Computed values

Formula	Symmetry	System	measured	Method	Remark	Result
HfTi₃O₈	Cmmm	+2% strain along [100], no Poisson relaxation	-	PBE	-	computed Eg (direct) 2.032 eV
BiRuO₃	R3c	-	-	SevenNet-l3i5 (machine-learned potential)	-	lowest ω_opt(Γ) (< 0 if imaginary) 80.08 1/cm
Ta₂W₂CN	P2/m	uniaxial strain ε = -0.75% along [100]	-	PBEsol	-	cell volume per atom 13 Å3/atom
MnFePtCo₅	Pmmm	uniaxial strain ε = -1.2% along [001]	-	LDA	-	magnetic moment 1.1 μB per atom
CdHg₄Te₅	Imm2	-	Hg0.8Cd0.2Te (alloy, F-43m): highest zone-centre phonon = 154.2 cm⁻¹ (film, 30 K, far-infrared reflectivity)	SevenNet-l3i5 (machine-learned potential)	without LO-TO splitting	maximum zone-center phonon frequency (no LO-TO splitting) 135 1/cm
Fe7Co4Mn3	P4/mmm	-	-	PBE	-	E_f 0.0 eV atom⁻¹
Pd	Fm-3m	-	plasma energy = 5.5 eV	LDA (VWN)	-	density of states within about 0.2 eV of the Fermi energy 2.124 states/eV per atom; mean magnitude of the group velocity on the Fermi surface 3.018 10⁵ m/s; direction-averaged ωp 7.499 eV; direction-averaged ρλ 4.031 10⁻¹⁶ Ω m²
CuSbS₂	P3m1	-	-	r2SCAN	-	density of states within about 0.2 eV of the Fermi energy 0.600 states/eV per atom; mean magnitude of the group velocity on the Fermi surface 3.928 10⁵ m/s
KCuH₃	I4/mcm	-	-	r2SCAN	doubtful: the cell's symmetry or starting geometry may have kept it from a lower structure	lowest ω_opt(Γ) (< 0 if imaginary) -326.8 1/cm
NiSc	Pm-3m	in the unit cell of NiTi	-	rSCAN	-	magnetic moment 0.0 μB per atom
Zn4Ta2O9	P-3c1	+3% biaxial strain in the (10-10) plane, other dimensions held	-	LDA	-	electron band mass 0.42 m₀
rhombohedral Ba₂BiSbO₆	-	(10-10)-plane biaxial strain: +0.8%	unstrained Ba2BiSbO6 (R-3): volume = 15.66 Å³/atom (diffraction)	PBEsol	-	cell volume per atom 16 Å3/atom
CoNi₅O₆	P-3m1	-	-	rigid-ion Morse (force field)	-	bulk modulus B0 187 GPa
WSSe	-	sheet, -1.2% biaxial strain in its plane	-	HSE06@PBE	doubtful	ionisation energy 5.9 eV
Fe₅Ni	Cmmm	-	-	PBEsol	-	cell volume per atom 11 Å3/atom
Sr2ZrTiO6	P4/mmm	-	-	PBE0	-	computed bandgap energy 4.0 eV
CaPbCrNbO6	F-43m	-	-	PBE	-	maximum atom-resolved spin moment 2.645 μ_B
MgZnO2	P3m1	-	MgZnO2 (alloy, P63mc): band gap = 4.5 eV (film)	HSE06@PBE	-	computed bandgap energy 3.3 eV
ZnTlGaO₄	R3m	-	-	SevenNet-l3i5+D3(BJ) (machine-learned potential)	without LO-TO splitting	maximum zone-center phonon frequency (no LO-TO splitting) 580 1/cm
FeCo₂	P-3m1	-	-	PET-OMat-S (machine-learned potential)	-	cell volume per atom 11 Å3/atom
Na₃PS₄	I-42m	-	Na3PS4 (P-421c): volume = 21.44 Å³/atom (300 K, diffraction)	PET-MAD-S 1.6+D3(BJ) (machine-learned potential)	-	cell volume per atom 25 Å3/atom
BiRuTi₂O₆	R3	-	-	PBE	-	density 7.100 g/cm³; avg. NN distance rNN 2.029 Å; cell length a 5.509 Å; cell length c 13.40 Å; average distance from the Ti site to its first coordination shell 2.005 Å
Li₃Al	I4/mmm	-	-	PBEsol	without LO-TO splitting	maximum zone-center phonon frequency (no LO-TO splitting) 396 1/cm
RuB₂	Pmmn	(001)-plane biaxial strain: +2.4%	-	PBEsol	-	density of states within about 0.2 eV of the Fermi energy 0.216 states/eV per atom; strain energy Es 19.23 meV atom⁻¹; average in-plane stress (tensile positive) 13.91 GPa
NiPd₅Ge₂Si	Pm	-	-	MACE-MPA-0 (machine-learned potential)	-	bulk modulus B0 135 GPa
MgScGaSnN4	Pm	-	-	PBEsol	-	E_f -0.7 eV atom⁻¹
PdAgSn₈	C222	-	-	PBEsol	-	E_f -0.2 eV atom⁻¹
ZrTiGe₂	Pmn2₁	-	-	r2SCAN	doubtful: it includes the strain energy of another functional's geometry	E_f -0.7 eV atom⁻¹
SiGe₃	P-4m2	-	-	Tersoff (force field)	-	cell volume per atom 22 Å3/atom
SnGePb₆	P-42m	(001)-plane biaxial strain: +0.75%	-	TPSS	-	density of states within about 0.2 eV of the Fermi energy 0.252 states/eV per atom
In₅GaAs₆	P-4m2	pressure: 0.5 GPa	-	LDA	-	computed bandgap energy 0.0 eV
Ta₃Nb₃CN₂	P3m1	-	-	LDA	doubtful: it includes the strain energy of another functional's geometry	E_f -1.0 eV atom⁻¹